Calculated properties

Measurements on KF (Fm-3m) find a bulk modulus of 34.2 GPa (4.2 K). KF in Cmmm (no spin) was studied in r2SCAN+rVV10, where its B0 equals 22 GPa.
NaLi2Cl3 in P21/c was studied in PBEsol, where its net magnetization equals 0.00 Bohr magnetons per atom.
ZrCuSiAs in P4/nmm was studied in r2SCAN, where its elastic shear modulus equals 83 GPa and its Young's modulus equals 205 GPa.
Within r2SCAN, Ba3GaSnH5 in R3m is found to have a high-frequency dielectric constant ε∞ (r2SCAN) of 7.53.
Within r2SCAN+U, MnGaO2(OH)2 in Fdd2 is found to have a max. AM spin splitting of 0.29 eV, an average altermagnetic spin splitting of 0.106 eV and an energy by which the lowest altermagnetic ordering is favored over its best non-AM competitor of 5.8 meV per magnetic atom.
Rb2FeO3 in C2/c was studied in r2SCAN, where its net magnetization equals 0.00 Bohr magnetons per atom.
Mg2FeO4 in C2/c (double counting: following, kelvin: 600) was studied in PBEsol+DMFT at 600 K, where its relative spectral weight of the magnetic ions at the poorer edge of that gap equals 42 %.
Within r2SCAN+rVV10, CsSb4O6Cl in P6/mmm is found to have a net magnetization of 0.00 Bohr magnetons per atom.
Within r2SCAN, Y3Pt4Al7 in Immm is found to have a density of 7.98 g/cm³, an energy relative to competing phases of 39 meV atom⁻¹, a cohesive energy Ec of 5.37 eV/atom and a density of states at the Fermi level of 0.45 per eV per atom.
In the lab, LuOCl (phase not stated) shows a formation enthalpy of -227 kcal/mol, or -3.28 eV/atom (298 K). LuOCl in P4/nmm was studied in r2SCAN+rVV10, where its formation energy from the elements equals -3.40 eV/atom.
PbBiO2Br in Cmcm was studied in vdW-DF3-opt2, where its formation energy from the elements equals -1.32 eV/atom.
CoFeCrS4 in P4122 was studied in r2SCAN, where its density equals 4.05 g/cm³, its energy relative to competing phases equals 42 meV atom⁻¹, its cohesive energy Ec equals 4.23 eV/atom and its density of states at the Fermi level equals 0.24 per eV per atom.
Mn2FeNi4Al in P4/mmm was studied in r2SCAN, where its maximum magnetic moment on an individual atom equals 3.72 μ_B, its saturation magnetization equals 1.63 T, its magnitude of the spin polarisation of the Fermi-level density of states equals 57 % and its ferromagnetic stabilization energy relative to the lowest competing magnetic order equals 20 meV per magnetic atom.
Within r2SCAN, Zr3Ge2Sb4 in P4/nmm (no spin) is found to have a formation energy from the elements of -0.58 eV/atom.
Mg2Ni3Ge in R-3m was studied in r2SCAN, where its elastic shear modulus equals 73 GPa and its Young's modulus equals 186 GPa.
Within HSE06, BeMnO2 in Pna21 is found to have a theoretical direct band gap of 4.27 eV and a density of 4.20 g/cm³.